Calculated properties

r²SCAN, corrected for spin-orbit coupling run on EuIrGe₃ [#107] finished: heat of formation = -0.64 eV per atom
PBE+D3 run on K2Mo3O10 [C2/c] finished: heat of formation = -2.06 eV per atom
r²SCAN+U+rVV10 run on WCl₄ [#12] finished: heat of formation = -0.98 eV per atom; vs lab value: formation enthalpy -448 kJ/mol (298 K)
vdW-DF-cx run on BaV6O11 [P63/mmc] finished: heat of formation = -2.58 eV per atom
r²SCAN+D3 run on B3 BeSe finished: heat of formation = -0.93 eV per atom
BLYP run on In(OH)₃ [#148] finished: heat of formation = -1.20 eV per atom; vs lab value: In(OH)3 (cubic, Im-3): formation enthalpy -916 kJ/mol
vdW-DF3-opt2 run on cubic pyrochlore Cd₂Re₂O₇ finished: heat of formation = -1.51 eV per atom
hybrid DFT (HSE06) run on B2 ScPt [Pm-3m] finished: heat of formation = -1.34 eV per atom; vs lab value: formation enthalpy -209.6 kJ/mol
r²SCAN0 run on L12 YPd₃ finished: heat of formation = -1.06 eV per atom; vs lab value: formation enthalpy -316 kJ/mol (direct synthesis calorimetry)
vdW-DF-cx run on Na₂SiO₃ [#36] finished: heat of formation = -2.41 eV per atom; vs lab value: formation enthalpy -383.91 kcal/mol (298 K)
B3LYP run on CaTaO2N [Pmc21] finished: heat of formation = -2.65 eV per atom
BEEF-vdW run on PdTe2 [P-3m1] finished: heat of formation = -0.28 eV per atom; vs lab value: formation enthalpy -75.75 kJ/mol (298.15 K, solution calorimetry)